First-principles data

Ge3Si3N8 (P-6); PET-OMat-S+D3(BJ) (machine-learned potential); softest optical mode frequency at q = 0 (negative if unstable) 133.3 1/cm
Pb2SSe (R-3m); DFT (PBEsol); energy per atom referenced to the P4/mmm atomic arrangement -9.581 meV per atom
LiZrNbAg (Pmm2), +2% biaxial strain in the (100) plane; r2SCAN meta-GGA (remark: doubtful); E(ε) − E(0) 5.989 meV per atom
Zr3GeO8 (I-42m), -2% uniaxial strain along [110]; PET-MAD-S 1.6 (machine-learned potential); E(ε) − E(0) 4.115 meV per atom; σ (uniaxial, tension positive) -6.090 GPa
As (Pm-3m); DFT (PBE); V/N 20.6 Å3/atom; vs observed: As (R-3m): volume 21.30 Å³/atom (4 K, diffraction)
cubic PbTiSr2O6 (Fm-3m, cubic), on the lattice of Ba2TiPbO6; DFT (PBEsol) (remark: without LO-TO splitting); ω_max(Γ) 727 1/cm
ZrHfS4, isolated sheet; r2SCAN meta-GGA; electron affinity 5.18 eV
rhombohedral Ga3AlCdMgS8 (R3m, rhombohedral); PBE+D3(BJ); calculated E_g 1.57 eV
PbSnZr2O6 (P4/mmm); SevenNet-0 (machine-learned potential); Voigt–Reuss–Hill shear modulus 64.82 GPa; Hill-averaged Young's modulus 171.4 GPa; elastic tensor component C11 292.8 GPa; elastic tensor component C12 96.75 GPa; elastic tensor component C13 93.89 GPa; elastic tensor component C33 294.6 GPa
rhombohedral GaBSb2 (R3m, rhombohedral); DFT (PBE); V/N 24.4 Å3/atom
cubic SnLiMg (F-43m, cubic); r2SCAN meta-GGA; elastic tensor component C44 16.79 GPa; VRH Poisson's ratio 0.323; polycrystalline P-wave velocity 3.868 km/s; transverse elastic wave velocity in the polycrystal 1.976 km/s; Debye temperature (elastic) 236.1 K
trigonal Al3Ag2 (P-3m1, trigonal); DFT (PBEsol); density of states within about 0.2 eV of the Fermi energy 0.320 states/eV per atom
tetragonal Cu3NiRu (I4mm, tetragonal), -2.4% biaxial strain in the (110) plane; PET-OMat-S (machine-learned potential); E(ε) − E(0) 8.574 meV per atom; avg. in-plane stress (+ = tension) -5.000 GPa
hexagonal AlTiNbC (P6_3mc, hexagonal); DFT-LDA (remark: doubtful: it includes the strain energy of another functional's geometry); energy per atom referenced to the P-3m1 atomic arrangement -23.56 meV per atom
rhombohedral scandium aluminate (R3c, rhombohedral), -1% uniaxial strain along [1-100]; r2SCAN meta-GGA; a 5.036 angstrom; length of lattice vector c 13.19 angstrom; calculated density 4.097 g/cm^3; average nearest-neighbor distance 1.905 angstrom; shortest bond length from Al to its first coordination sphere 1.864 angstrom; distance from aluminum to the furthest atom in its first coordination sphere 1.975 angstrom; vs observed: unstrained ScAlO3 (perovskite, Pnma): density 4.28 g/cm³
delta′-dititanium nitride (I4_1/amd, tetragonal), -0.5% biaxial strain in the (100) plane; r2SCAN meta-GGA; density of states within about 0.2 eV of the Fermi energy 0.420 states/eV per atom
In2Hg2O5, isolated sheet; RPBE; IP 7.28 eV
orthorhombic CoFePd2 (Pmm2, orthorhombic), on the lattice of Mn2FeCo; DFT-LDA; net magnetization 1.19 Bohr magnetons per atom
monoclinic Pb8S2Se3Te3 (Pm, monoclinic); DFT (PBEsol); formation enthalpy -0.37 eV atom⁻¹
cubic Laves phase Al2Lu (Fd-3m, cubic), on the lattice of ScAl2; DFT (PBEsol); calculated E_g 0.00 eV; vs observed: unstrained Al2Lu (Fd-3m): band gap 0 eV (a metal, no gap)
indium phosphide, -1% biaxial strain in the (001) plane; WC; calculated E_g^dir 0.313 eV; vs observed: unstrained InP (zinc blende, F-43m): band gap 1.34 eV (300 K)
hexagonal FeGe (P6/mmm), no spin; DFT-LDA; energy relative to the ferromagnetically initialized state 196.9 meV per Fe atom
NaLiSn4O6 (P-3m1); HSE06 hybrid DFT; calculated E_g 0.00 eV
LiNbO3 (C2/m), +1.6% uniaxial strain along [010]; DFT (PBEsol); V/N 12.1 Å3/atom; vs observed: unstrained LiNbO3 (R3c): volume 10.62 Å³/atom (293 K, diffraction)
TiZr2NbSi4 (Pmmm); DFT (PBEsol); a 3.719 angstrom; cell parameter along the b axis 4.569 angstrom; length of lattice vector c 7.592 angstrom; calculated density 5.606 g/cm^3; average nearest-neighbor distance 2.624 angstrom; shortest bond length from Si to its first coordination sphere 2.575 angstrom
tetragonal hafnium titanate (P-4m2, tetragonal), at 3 GPa; DFT-LDA; V/N 9.8 Å3/atom
rock-salt CsF (Fm-3m); r2SCAN meta-GGA; calculated E_g^dir 6.226 eV
monoclinic Cu7InO4 (P2/m, monoclinic); DFT (PBE); formation enthalpy -0.39 eV atom⁻¹
orthorhombic MoW2O9 (Cmmm, orthorhombic); RPBE; V/N 15.5 Å3/atom
hexagonal Mo2W5N7 (P-6m2, hexagonal), +2% uniaxial strain along [0001], other dimensions held; r2SCAN meta-GGA; calculated E_g 0.00 eV
wurtzite gallium phosphide (P6_3mc, hexagonal); GFN1-xTB (tight binding); Voigt–Reuss–Hill shear modulus 39.29 GPa; Hill-averaged Young's modulus 99.09 GPa; elastic tensor component C11 126.0 GPa; elastic tensor component C12 46.16 GPa; elastic tensor component C13 32.71 GPa; elastic tensor component C33 146.6 GPa; vs observed: GaP (F-43m): shear modulus 55.3 GPa (isotropic average of measured elastic constants), Young's modulus 140 GPa
monoclinic HfO2 (P21/c), -1.5% biaxial strain in the (100) plane; HSE06@PBE; calculated E_g 5.78 eV; vs observed: unstrained HfO2 (monoclinic, P21/c): band gap 5.8 eV